As measured, Sb2S3 (Pnma) has a formation enthalpy of -151.7 kJ/mol, or -0.3145 eV/atom (298 K, EMF of concentration cells).
Task: estimate the PBE+D3 result for antimony trisulfide (space group C2/m, no. 12) (remark: doubtful: it includes the strain energy of another functional's geometry).
Answer: E_f -0.29 eV per atom

Task: estimate the DFT (LDA) result for SnPbSi (space group C2/m).
Answer: theoretical E_gap 0.00 eV

Q: What does DFT-PBE give for ZrSiN2O (space group Cc) (remark: doubtful: it includes the strain energy of another functional's geometry)?
A: The E_f is -1.78 eV per atom.

Task: estimate the DFT (LDA) result for NbO2 (space group C2/m) (on the lattice of VO2).
Answer: density of states N(E) averaged over approximately EF ± 0.4 eV 0.130 states/eV per atom

Task: estimate the MACE-MPA-0 (machine-learned potential) result for fluorite-type CoSi2 (space group Fm-3m) (-1% biaxial strain in the (001) plane).
Answer: ΔE vs. the undeformed cell 1.356 meV atom⁻¹ and avg. in-plane stress (+ = tension) -1.680 GPa

Task: estimate the DFT-PBE result for ScPb2PSe6 (space group Fm-3m).
Answer: density of states N(E) averaged over approximately EF ± 0.2 eV 0.576 states/eV per atom

Task: estimate the DFT (LDA) result for CuInO2 (space group P4mm).
Answer: density of states N(E) averaged over approximately EF ± 0.2 eV 0.286 states/eV per atom and ⟨vF⟩ 5.841 10⁵ m/s

In the lab, CdCl2 (R-3m) shows a refractive index of 1.85 (at 589 nm, middle principal value).
Q: What does PBE+D3(BJ) give for cadmium chloride (space group Fm-3m, no. 225)?
A: The lowest zone-centre optic mode frequency (negative when imaginary) is 94.10 cm⁻¹, the ε∞ (isotropic average) is 4.338, the n_avg (long-wavelength limit, mean over directions) is 2.083 and the Δn (ne − no) is 0.000.